ordered SnS0.25Se0.75 (space group R-3m, #166) (-2.4% [1-100] uniaxial strain) was studied in r2SCAN meta-GGA, where its energy relative to the unstrained cell equals 2.979 meV/atom and its uniaxial stress, positive in tension equals -1.467 GPa.
Within HSE12s, ordered Rb0.5Na0.5IO3 (space group Pm, #6) (remark: without LO-TO splitting) is found to have a highest zone-center phonon of 864 cm-1.
Within r2SCAN meta-GGA, WSn3SSe7 (space group Pm, #6) (remark: doubtful: it includes the strain energy of another functional's geometry) is found to have a formation energy of -0.32 eV/atom.
Within DFT (PBEsol), V3MoO6 (space group R3) is found to have a magnetic moment of 0.31 μB/atom.
Within Hartree-Fock, BSe (space group R-3m, #166) (under biaxial strain of +1% in the (0001) plane) is found to have a calculated smallest direct gap of 10.44 eV.
Within r2SCAN meta-GGA, Cu5V3 (space group Amm2, #38) (remark: doubtful) is found to have a formation energy of 0.14 eV/atom.
Within GFN1-xTB (tight binding), Al2GaAs3 (space group C2221, #20) is found to have a shear modulus (Hill average) of 28.61 GPa, a Young's modulus (Hill average) of 74.57 GPa, a Poisson's ratio (Hill average) of 0.303, a Vickers hardness (empirical estimate) of 4.321 GPa, a longitudinal speed of sound in a polycrystal of 4.852 km/s and a transverse speed of sound in a polycrystal of 2.580 km/s.
In2CaSiGe (space group C2/m, #12) was studied in r2SCAN meta-GGA, where its volume equals 24.7 Å³/atom.
Within DFT-LDA, hexagonal diamond Si (space group P63/mmc) (+1% uniaxial strain along [0001]) is found to have a volume of 19.7 Å³/atom. When unstrained Si (Fd-3m) is measured, the volume is 20.02 Å³/atom (diffraction).
ordered Ge0.75Sn0.25C (space group Pm, #6) was studied in HSE06 hybrid DFT (remark: without LO-TO splitting), where its highest zone-center phonon equals 1137 cm-1.
BiAgO3 (space group C2/m, #12) was studied in BEEF-vdW, where its volume equals 16.4 Å³/atom. When BiAgO3 (R-3) is measured, the volume is 14.81 Å³/atom (diffraction).
Within HSE06+BSE, RaHfO3 (space group Pm-3m) is found to have a refractive index at 589 nm with excitons of 2.144.
In2RhPd (space group Fm-3m, #225) was studied in DFT (PBEsol), where its formation energy equals -0.45 eV/atom.
seifertite (SiO2) was studied in QSGW, where its calculated smallest direct gap equals 9.876 eV. Experimentally, SiO2 (P42/mnm) has an optical gap of 8.75 eV (single crystal, 290 K, optical absorption threshold).
Within DFT (PBEsol), Cd3Au2 (space group R-3m, #166) is found to have a lowest optical phonon at the zone centre (negative if imaginary) of 28.34 cm⁻¹.
CdKSbBr3Cl3 (space group P1, #1) was studied in r2SCAN meta-GGA, where its mean distance from Br to its 2 nearest neighbours equals 2.799 Å.
Within MS-PBEl, Ga3NAs2 (space group P3m1, #156) (at 3 GPa) is found to have a density of states within about 0.2 eV of the Fermi level of 0.087 states/eV per atom.
Zn4AgIrSi2 (space group P-6m2, #187) was studied in PET-OMAD-S (machine-learned potential), where its volume equals 15.2 Å³/atom.
Within DD-r2SCANH, Sc2S3 (space group P21/m, #11) is found to have a calculated smallest direct gap of 2.739 eV. As measured, Sc2S3 (Fddd) has a band gap of 2.78 eV.
Within r2SCAN+rVV10, SnMnS4 (space group P2/m, #10) ([010], [001] shear strain component = +3%) is found to have a calculated band gap of 0.00 eV.
CdFr2Te2 (space group Ibam, #72) (constrained to the Fr2ZnTe2 lattice) was studied in DD-PBE0, where its calculated smallest direct gap equals 3.033 eV.
CdSiAs2 (space group P-4m2) was studied in DFT (PBEsol), where its formation energy equals 0.00 eV/atom. In the lab, CdSiAs2 (I-42d) shows a formation enthalpy of -74.5 kJ/mol.
SnMgLi2S4 (space group P2/m, #10) was studied in r2SCAN meta-GGA (remark: without LO-TO splitting), where its highest zone-center phonon equals 360 cm-1.
Bi2PbIn2 (space group C2/m, #12) was studied in HSE06 hybrid DFT, where its calculated band gap equals 0.00 eV.